Compound; Symmetry; Case; Functional; Remark; Result; observed
Bi3O3S; P-31m; -; r2SCAN, intrinsic part, bands filled at 300 K; -; "spin Hall conductivity in r2SCAN -280 ħ/e S/cm; spin Hall conductivity in r2SCAN with the spin along its own flow 135 ħ/e S/cm"; -
Sr2HgGe; Fm-3m; -; r2SCAN meta-GGA; -; energy of formation -0.6 eV/atom; -
MgTi4N4; I4/mmm; -; DFT (PBEsol); -; "density 4.79 g/cm³; energy above competing phases 80 meV/atom; states at Fermi level 0.40 per eV per atom"; -
Y2ScAlO; P4/mmm; -; r2SCAN meta-GGA; -; bulk modulus 94 GPa; -
W3B2; Immm; -; DFT (PBEsol); -; volume 12 Å³/atom; -
Rb3Ge2Br7; P2_1/c; -; r2SCAN+rVV10; -; bulk modulus 15 GPa; -
HfO2; R-3; temperature: 600, bands: hse06, doping: 21; r2SCAN's bands fitted to HSE06's (with spin-orbit coupling); -; band gap of the bands used, in HSE06 with spin-orbit coupling, negative for an overlap 6.17 eV; -
CsZnInAs2; C2/m; (1 0 1) slab; r2SCAN+rVV10; -; surface energy 0.5 J/m2; -
LiAgGe; P6_3/mmc; spin-orbit: if heavy; r2SCAN with the coupling to phonons; -; Sommerfeld coefficient γ in r2SCAN, with any correction for spin-orbit coupling 3.92 mJ/(mol K²); -
Lu2Co3Ni; P4332; -; r2SCAN meta-GGA; -; volume 15 Å³/atom; -
RbNi2CoO6; C2/m; temperature: 300; r2SCAN+U; -; "lattice thermal conductivity in its best direction at 300 K by the Boltzmann equation in r2SCAN+U 67.87 W/(m K); mean lattice thermal conductivity with one isotope of each element at 300 K by the Boltzmann equation in r2SCAN+U 47.15 W/(m K); share of the heat-carrying phonons' scattering that is by four-phonon collisions at 300 K by the Boltzmann equation in r2SCAN+U 7.2 %; free path beyond which half of the heat is carried at 300 K by the Boltzmann equation in r2SCAN+U 49.9 nm; lattice thermal conductivity along a at 300 K by the Boltzmann equation in r2SCAN+U 67.87 W/(m K); lattice thermal conductivity along b at 300 K by the Boltzmann equation in r2SCAN+U 59.37 W/(m K)"; -
Ga3Te2Se; Cmcm; -; HSE06 hybrid DFT; -; theoretical band gap 1.3 eV; Ga3Te2Se (alloy, C2/m): band gap 1.78 eV (nanostructure, room-temperature photoluminescence)
LuCl3; R-3c; -; r2SCAN meta-GGA; -; "density 4.31 g/cm³; energy above competing phases 25 meV/atom; cohesive energy 4.57 eV/atom"; LuCl3 (C2/m): density 3.98 g/cm³ (given as specific gravity)
Cr4Ti5GeO18; P1; -; HSEsol, of the electrons alone, at long wavelengths; -; "refractive index 2.296; birefringence 0.148"; -
Ge2Te3; P1; -; r2SCAN+rVV10; -; net moment 0.0 μB/atom; -
2H-CuAlO2; P63/mmc; temperature: 300; r2SCAN+U; -; "lattice thermal conductivity in its best direction at 300 K by the Boltzmann equation in r2SCAN+U 77.77 W/(m K); mean lattice thermal conductivity with one isotope of each element at 300 K by the Boltzmann equation in r2SCAN+U 63.63 W/(m K); share of the heat-carrying phonons' scattering that is by four-phonon collisions at 300 K by the Boltzmann equation in r2SCAN+U 7.6 %; free path beyond which half of the heat is carried at 300 K by the Boltzmann equation in r2SCAN+U 70.1 nm; lattice thermal conductivity along a at 300 K by the Boltzmann equation in r2SCAN+U 54.97 W/(m K); lattice thermal conductivity along b at 300 K by the Boltzmann equation in r2SCAN+U 54.97 W/(m K)"; CuAlO2 (delafossite, R-3m): thermal conductivity 3.5 W/(m K) (298 K)
BeSi2O5; P2/c; -; r2SCAN meta-GGA; the crystal is unstable; energy given off in reacting with ice 0.68 eV per molecule; -
Bi2Sn2Se5; P-3m1; -; HSE06+D3; without spin-orbit coupling; theoretical band gap 0.4 eV; -
Sr2La3Nb3O14; C2; -; HSE06 hybrid DFT; -; volume 14 Å³/atom; -
Pd4CdSi3; Pmn2_1; -; r2SCAN meta-GGA; -; energy of formation -0.4 eV/atom; -
GaBO3; P2_1; -; HSEsol; -; net moment 0.0 μB/atom; -
beta-CuGaO2; -; -; r2SCAN+U; -; energy of formation -1.5 eV/atom; -
LiBiTe2; I4_1/amd; -; HSE06 hybrid DFT; -; theoretical least direct gap 0.71 eV; -
CdIn2SnP4; I-42m; -; r2SCAN meta-GGA; -; volume 26 Å³/atom; -
Tl2Sb2O(PO4)2; P1; -; r2SCAN meta-GGA; -; "density 5.06 g/cm³; cohesive energy 4.57 eV/atom"; -
Sc2CuN; P4/nmm; spin-orbit: if heavy; r2SCAN meta-GGA; -; resistivity at 300 K of a square wire 8 nm wide in r2SCAN, with any correction for spin-orbit coupling 24.8 μΩ cm; -
BeNb2SiO8; I-4m2; temperature: 300; Boltzmann equation in r2SCAN; -; "mean lattice thermal conductivity at 300 K by the Boltzmann equation in r2SCAN 10.13 W/(m K); lattice thermal conductivity in r2SCAN at 300 K in the worst direction 8.50 W/(m K); ratio of the best direction's lattice thermal conductivity to the worst's at 300 K by the Boltzmann equation in r2SCAN 1.30; mean width of the phonons, as a share of their frequency, at 300 K by the Boltzmann equation in r2SCAN 1.83 %; share of the lattice thermal conductivity that is tunnelling between modes at 300 K by the Boltzmann equation in r2SCAN 5.40 %"; -
La4SbO4Cl; Cmmm; gap: HSE06, wavelength: 193, period: 100, width: 30, height: 150; Meep, on r2SCAN with the gap of HSE06; -; "wire-grid extinction ratio at 193 nm 37.2 dB; wire-grid transmittance at 193 nm 24 %"; -
ZnSnSb2; R32; -; r2SCAN meta-GGA; -; net moment 0.0 μB/atom; -
KBa2CrNbReO9; P6_3mc; -; r2SCAN+DMFT at 600 K; -; resistivity's change with a tenth of the assumed scattering rate 55 %; -
Pt2AuIn3Sn3; P3m1; -; r2SCAN+rVV10; -; "shear modulus 30 GPa; Young's modulus 81 GPa"; -
HfNbO3N; P2_1; (0 0 1) slab; r2SCAN meta-GGA; -; surface energy 1.5 J/m2; -